DFT results

Within HSEsol, β-Ga2Se3 (space group Cc, No. 9) is found to have a theoretical energy band gap of 2.10 eV. As measured, it has a band gap of 1.96 eV (β, 300 K, indirect, electroabsorption).
Within r²SCAN+rVV10, infinite-layer LaNiO2 is found to have an atomization energy per atom of 6.22 eV/atom.
indium fluoride (InF3) (space group R-3c, No. 167) (r2SCAN-optimized structure) was studied in HSE06 hybrid DFT, where its theoretical energy band gap equals 6.46 eV. Measurements on it find a band gap of 8.2 eV.
Within vdW-DF3-opt2, CdSiP2 (space group I-42d, No. 122) is found to have a formation energy of -0.20 eV/atom. As measured, it has a formation enthalpy of -108.8 kJ/mol.
silver molybdenum oxide (Ag6Mo10O33) (space group P-1, No. 2) was studied in r²SCAN+D3, where its electronic contribution to the dielectric constant equals 5.10.
barium dysprosium copper oxide (BaDy2CuO5) (space group Pnma, No. 62) was studied in DFT-LDA (remark: 4f levels left out), where its theoretical minimum direct energy gap equals 0.61 eV.
Within optB88-vdW, spinel CdFe2O4 (space group Fd-3m, No. 227) (remark: in its own antiferromagnetic order) is found to have a net spin moment of 0.00 μ_B/atom.
L12 FePt3 (space group Pm-3m, No. 221) was studied in HSE06 hybrid DFT, where its formation energy equals -0.44 eV/atom. Experimentally, it has a formation enthalpy of -82.6 kJ/mol, or -0.214 eV per atom (give or take 0.024).
Mg2Pb intermetallic (space group Fm-3m, No. 225) was studied in RPBE, where its cell length a equals 6.999 angstrom. Experimentally, it has a = 6.82 Å (fluorite type (C1)).
brown phase BaNd2CuO5 was studied in GGA-PBEsol (remark: 4f levels left out), where its theoretical energy band gap equals 0.86 eV.
cesium terbium cadmium selenide (CsTbCdSe3) (space group Cmcm, No. 63) (using the r2SCAN-rVV10 relaxed structure) was studied in G0W0 from PBE (remark: 4f levels left out), where its theoretical minimum direct energy gap equals 3.40 eV. In the lab, it shows a band gap of 2.6 eV (single crystal, (001) face).
LaCuOSe (space group P4/nmm, No. 129) was studied in PBE+D3, where its formation energy equals -2.04 eV/atom.
alpha-GeSe (space group Pnma, No. 62) (using the r2SCAN-rVV10 relaxed structure) was studied in G0W0 from PBE, where its theoretical minimum direct energy gap equals 1.41 eV. As measured, it has a smallest direct gap of 1.15 eV (single crystal, room-temperature absorption).
Within HSEsol, MgCu2-type CePt2 is found to have a cell volume per atom of 19.0 Å^3/atom.
Tl2BiP2S7 (space group C2/c, No. 15) was studied in RPBE (remark: it relaxed far from the starting structure), where its cell length a equals 24.437 angstrom, its unit-cell parameter b equals 7.073 angstrom, its c-axis lattice parameter equals 20.513 angstrom and its angle β between lattice vectors a and c equals 118.49 deg.
Within r²SCAN+rVV10, rock salt SmS (4f electrons not frozen in the core) is found to have a c33 of 163 GPa, a c44 of 29.3 GPa and a c66 of 29.3 GPa. Measurements on it find a C44 of 26.9 GPa (cubic).
Within RPA, rock-salt CsF (space group Fm-3m) (on the r2SCAN structure) is found to have a B_0 of 27 GPa. Measurements on CsF (Fm-3m) find a bulk modulus of 25 GPa.
niobium silicide (Nb5Si3) (space group I4/mcm, No. 140) was studied in HSE06 hybrid DFT, where its cell volume per atom equals 15.9 Å^3/atom. In experiments on Nb5Si3 (I4/mcm), the volume is 16.03 Å³/atom (diffraction).
Within vdW-DF-cx, barium zinc fluoride (BaZnF4) (space group Cmc2_1, No. 36) is found to have a polycrystalline shear modulus G of 25.1 GPa, a polycrystalline Young's modulus E of 65.8 GPa, a Poisson coefficient ν in the isotropic approximation of 0.310, a c11 of 132 GPa, a c12 of 43.4 GPa and a c13 of 62.6 GPa.
Rb5Li6B11O22 (space group C2, No. 5) was studied in B3LYP, where its theoretical energy band gap equals 6.21 eV.
Within r²SCAN0, LiInS2 (space group Pna21) (on the r2SCAN structure) is found to have a theoretical minimum direct energy gap of 4.27 eV. In experiments on it, the band gap is 3.72 eV (orthorhombic wurtzite-type (beta-NaFeO2 type), single crystal, 80 K, optical absorption edge).
potassium gadolinium fluoride (K3GdF6) (space group P2_1/c, No. 14) was studied in revPBE (remark: the highest polar mode's), where its Γ-point TO mode frequency equals 339 cm-1.
B4C (space group Cm, No. 8) (r2SCAN-optimized structure) was studied in B3LYP, where its theoretical energy band gap equals 4.32 eV. Experimentally, B4C (icosahedral, R-3m) has a band gap of 2.0 eV.
Within GGA-PBE, rock salt SnTe is found to have a cell volume per atom of 32.9 Å^3/atom. Experimentally, it has a volume of 31.55 Å³/atom (diffraction).